Computed values

formula  symmetry  system  theory  volume [Å³/atom]  experimental value
Ga4Sb3Bi  P-43m  -  PBE  30.8  -
monoclinic LaAlO3  Cm  -  PBE  14.6  LaAlO3 (Pm-3m): volume 11.11 Å³/atom (diffraction)
CuAu-I ordered In0.5Ga0.5As  -  ε_biax = -0.8% in the (001) plane  CHGNet 0.3.0 (machine-learned potential)  26.6  -
Hg2CuTi-type Ti2CoSi  -  ε_biax = -1% in the (001) plane  PBE  13.5  -